First-principles data

r2SCAN predicts that the (001) facet of fcc RuH (11.9 Å thick film) has a surface energy σ of 1.80 J/m².
PBEsol gives YSc2InN [P4/mmm] a DOS within ~0.4 eV of E_F of 0.470 states/eV per atom.
LDA predicts that Si substituting for Cu in Cu2GeS3 [Imm2] (25% Si) has a DOS within ~0.4 eV of E_F of 0.349 states/eV per atom.
PBEsol gives Lu substituting for Ti in MoSi2-type Ti2Pd [I4/mmm] (1 in 18) a substitution energy of 0.58 eV.
DD-r2SCANH predicts that a Si-on-O substitution in rutile SnO2 [P42/mnm] (1-in-16 replacement) has a theoretical widest band gap in the vicinity of the Fermi level of 1.799 eV and a theoretical E_LUMO − E_HOMO of 1.621 eV. As measured, SnO2 (P42/mnm) has a band gap of 3.5 eV (n-type electrode).
r2SCAN predicts that beta-CuB4O7 has a unit-cell edge length a of 10.80 Å, a b of 6.476 Å and a c-axis length of 5.108 Å.
r2SCAN predicts that Cd substituting for In (14-fold site) in ZrTiPd2Cu2In2 [P-4m2] (1 in 8) has a substitution energy of 0.61 eV.
r2SCAN gives Hf3Si [I-4] an E_f of -0.54 eV per atom.
HSEsol predicts that the (001) facet of BeP2 [P41212] (12.7 Å thick film) has a theoretical min. direct gap of 2.292 eV.
HSE06 predicts that the (110) facet of TaMnCo2 [Fm-3m] (8.3 Å thick film) has a DOS within ~0.2 eV of E_F of 0.242 states/eV per atom, a spin polarisation in the vicinity of the Fermi level of 53.72 % and a maximum site-projected spin moment of 4.125 Bohr magnetons.
WC gives the (11-20) surface of CuCrS2 [R3m] (3.5 Å film) (remark: doubtful: it includes the strain energy of another functional's geometry) a surface energy σ of 0.66 J/m².
LDA predicts that a 2D sheet of In2SSeTe (remark: doubtful) has a WF of 5.28 eV.
PBEsol predicts that the (100) facet of TiW2Mn [P4/nmm] (8.6 Å thick film) has a surface energy σ of 3.13 J/m².
optB88-vdW gives the (001) surface of Au3Ag2In [P2/m] (12.8 Å film) (remark: doubtful: the k-mesh, or the interpolation on it, may be too coarse) a DOS within ~0.2 eV of E_F of 0.287 states/eV per atom.
SevenNet-l3i5 (machine-learned potential) gives Zn substituting for Au (next to 2 Si) in Ba2Au3Si [Pmm2] (1 in 12) a substitution energy of 0.53 eV.
r2SCAN gives Si3C [Cmcm] a cell volume per atom of 14.9 A^3/atom.
r2SCAN+SOC predicts that the (11-20) facet of ScPdGa [P-6m2] (8.7 Å thick film) has a DOS within ~0.2 eV of E_F of 0.644 states/eV per atom.
MS-PBEl predicts that Ti3Ir2CoIn2Al [Amm2] has a DOS within ~0.4 eV of E_F of 0.480 states/eV per atom, a spin polarisation in the vicinity of the Fermi level of 7.37 % and a maximum site-projected spin moment of 0.611 Bohr magnetons.
M11-L gives a neutral H vacancy in LiNiH3 [Pm-3m] (40-atom cell) (remark: doubtful) a DOS within ~0.4 eV of E_F of 0.183 states/eV per atom.
HSE03 predicts that the (100) surface of Cd5SeTe4 [I-4m2] (9.1 Å film) has a theoretical electronic band gap of 1.91 eV. When bulk Cd5SeTe4 (alloy, F-43m) is measured, the band gap is 1.43 eV (photoluminescence).
LDA predicts that a Te-on-Se substitution (site 2 of 2) in Cu2CdSnSSe3 [Cm] (1-in-12 replacement) (remark: doubtful: it includes the strain energy of another functional's geometry) has a substitution energy of 0.50 eV.
r2SCAN+D3(BJ) gives a sheet of NbFeSe2 [P21/c] (1 layer) an E_f of -0.55 eV per atom.
LDA gives a neutral missing Si atom (next to 4 Si, 2 Ti and 2 Zr) in ordered Zr0.5Ti0.5CuSi2 [P4mm] (32-atom simulation cell, with respect to the elemental phases) (remark: doubtful: it includes the strain energy of another functional's geometry) a defect formation energy of 2.49 eV.
r2SCAN+rVV10 gives Cu substituting for Al (site 3 of 3) in TiAl2 [Cmmm] (1 in 24) a substitution energy of 0.53 eV.
r2SCAN+D3(BJ)-ATM predicts that the (100) facet of Sr2TaO4 [I4/mmm] (6.0 Å thick film) has a surface energy σ of 1.20 J/m².
PBEsol gives the (100) facet of TiPt [Pnma] (10.1 Å thick film) a WF of 3.97 eV.
HISS predicts that InGa7 [I4/mmm] has a DOS within ~0.4 eV of E_F of 0.346 states/eV per atom.
r2SCAN predicts that a Si-on-Al substitution in V3W2Al [P4/mmm] (1-in-4 replacement) (remark: doubtful: the average over energy may be far from the value at the Fermi level itself, and can even change the other way) has a DOS within ~0.4 eV of E_F of 0.743 states/eV per atom.
HISS predicts that the (11-20) facet of SrCuO6I [P312] (5.1 Å thick film) has a conduction band minimum below the vacuum level of 4.68 eV.
rVV10 predicts that a neutral Se vacancy (site 3 of 8) in Ta2Sn3S2Se8 [P3m1] (45-atom cell, from the pure elements) (remark: doubtful: a reported test of magnetic order or of stability may not show what is said of it) has a defect formation energy of 2.23 eV.
r2SCAN gives a neutral missing O atom (site 2 of 6) in Cd3B2O6 [P-1] (44-atom host supercell) a theoretical widest band gap in the vicinity of the Fermi level of 1.965 eV and a theoretical E_LUMO − E_HOMO of 1.965 eV.
r2SCAN+SOC gives NiAs-type AlAs (remark: doubtful) a DOS within ~0.4 eV of E_F of 0.178 states/eV per atom.